Computed values

chalcopyrite AlCuS2, Ge substituting for Al, substitution level 1/8 / LDA / calculated maximum gap around the Fermi energy: 0.834 eV / calculated E_gap (HOMO-LUMO): 0.000 eV; vs experimental value: undoped AlCuS2 (I-42d): band gap = 3.45 eV
Be3Zn3SeTe5 in P3m1, Sb substituting for Te (site 5 of 5), 1 in 15 / HSE06 / calculated maximum gap around the Fermi energy: 1.403 eV / calculated E_gap (HOMO-LUMO): 0.000 eV
Sn3Zr2Se10 in No. 12 / SG4 / calculated maximum gap around the Fermi energy: 0.404 eV / calculated E_gap (HOMO-LUMO): 0.404 eV
WBi2O6 in No. 136, neutral interstitial H, 36 atoms per supercell / HISS / calculated maximum gap around the Fermi energy: 2.964 eV / calculated E_gap (HOMO-LUMO): 2.964 eV / net spin magnetization integrated over the cell: 1 μB / maximum spin magnetic moment on a single atom: 0.788 μB
Tl2SiSe3 in No. 2, neutral Se vacancy (site 2 of 3), 36 atoms per supercell / HISS / calculated maximum gap around the Fermi energy: 2.273 eV / calculated E_gap (HOMO-LUMO): 2.273 eV; vs experimental value: undoped Tl2SiSe3 (phase not stated): band gap = 2.1 eV
NiTa2O6 in P42/mnm, Cr substituting for Ni, 25% Cr / HSE06 (remark: doubtful: the moment doesn't fit the electron count, so bands are partly filled on this k-mesh) / calculated maximum gap around the Fermi energy: 2.889 eV / calculated E_gap (HOMO-LUMO): 0.000 eV / net spin magnetization integrated over the cell: 9 μB / maximum spin magnetic moment on a single atom: 2.884 μB
GaAgFr2F6 in No. 225, Pb substituting for Ga, substitution level 1/4 / HISS / calculated maximum gap around the Fermi energy: 4.065 eV / maximum spin magnetic moment on a single atom: 0.145 μB
TiCs2Br5I in No. 107 / GW (G0W0@r2SCAN) / calculated maximum gap around the Fermi energy: 3.321 eV / calculated E_gap (HOMO-LUMO): 3.321 eV
HgCN2 in P21/c / optB88-vdW / calculated maximum gap around the Fermi energy: 1.919 eV / calculated E_gap (HOMO-LUMO): 1.919 eV
HfTe5 in Cmcm / CAM-B3LYP (remark: doubtful) / calculated maximum gap around the Fermi energy: 2.140 eV / calculated E_gap (HOMO-LUMO): 2.140 eV; vs experimental value: band gap = 0.01 eV (single crystal, 4.2 K, magneto-infrared Landau level spectroscopy)
Zn3S2Te in No. 44, neutral Te vacancy, 30 atoms per supercell / HSE06 / calculated maximum gap around the Fermi energy: 2.519 eV / calculated E_gap (HOMO-LUMO): 2.519 eV
ZnMg2As2 in No. 156, Be substituting for Mg (6-fold site), substitution level 1/12 / HSE06 / calculated maximum gap around the Fermi energy: 1.197 eV / calculated E_gap (HOMO-LUMO): 1.197 eV
SrCsN9 in No. 15 / r2SCAN+D4 / calculated maximum gap around the Fermi energy: 4.345 eV / calculated E_gap (HOMO-LUMO): 4.345 eV
CuSiO3 in No. 51, Ti substituting for Si, with 25% titanium / CAM-B3LYP (remark: not the ground state) / calculated maximum gap around the Fermi energy: 6.936 eV / calculated E_gap (HOMO-LUMO): 6.936 eV / net spin magnetization integrated over the cell: 4 μB / maximum spin magnetic moment on a single atom: 0.776 μB; vs experimental value: undoped CuSiO3 (dehydrated dioptase, R-3): band gap = 3.52 eV (powder, 300 K, UV-VIS reflectance)
CaCu2GeS4 in I-42m, P substituting for S, 1 in 16 / PBEsol / calculated maximum gap around the Fermi energy: 1.015 eV / calculated E_gap (HOMO-LUMO): 0.000 eV
rhombohedral KNbO3 in R3m / HSE06 / calculated maximum gap around the Fermi energy: 3.683 eV / calculated E_gap (HOMO-LUMO): 3.683 eV
In3Al2N5 in R-3m / DD-r2SCANH / calculated maximum gap around the Fermi energy: 2.872 eV / calculated E_gap (HOMO-LUMO): 2.872 eV; vs experimental value: Al0.40In0.60N (alloy, P63mc): optical gap = 2.3 eV (film, 298 K, apparent gap, high residual carrier concentration, optical transmittance)
ordered Hg0.125Zn0.875S in No. 8, neutral Zn vacancy (site 4 of 7), 32 atoms per supercell / HSE06 (remark: doubtful: the run may have ended in a false, metastable or unconverged electronic or spin state) / calculated maximum gap around the Fermi energy: 2.236 eV / calculated E_gap (HOMO-LUMO): 0.000 eV
half-Heusler IrTiAs in No. 216, Sb substituting for As, substitution level 1/16 / ωB97X / calculated maximum gap around the Fermi energy: 5.981 eV / calculated E_gap (HOMO-LUMO): 5.981 eV
ordered In0.25Al0.75As0.5Sb0.5 in No. 35, Zn substituting for Al (site 1 of 2), substitution level 1/12 / HSE06 / calculated maximum gap around the Fermi energy: 1.074 eV / calculated E_gap (HOMO-LUMO): 0.000 eV
ordered Sn0.5Ge0.5O2 in No. 109 / PBEsol / calculated maximum gap around the Fermi energy: 1.058 eV / calculated E_gap (HOMO-LUMO): 1.058 eV
SrBa2SeO6 in No. 225, S substituting for O, substitution level 1/24 / LDA / calculated maximum gap around the Fermi energy: 2.391 eV / calculated E_gap (HOMO-LUMO): 2.391 eV
ordered Ga0.25Al0.75P0.25As0.75 in No. 156 / r2SCAN / calculated maximum gap around the Fermi energy: 1.721 eV / calculated E_gap (HOMO-LUMO): 1.721 eV
TlNaO2 in No. 194, neutral Na vacancy, 32 atoms per supercell / HSE06 / calculated maximum gap around the Fermi energy: 1.314 eV / calculated E_gap (HOMO-LUMO): 0.000 eV / net spin magnetization integrated over the cell: 1 μB / maximum spin magnetic moment on a single atom: 0.096 μB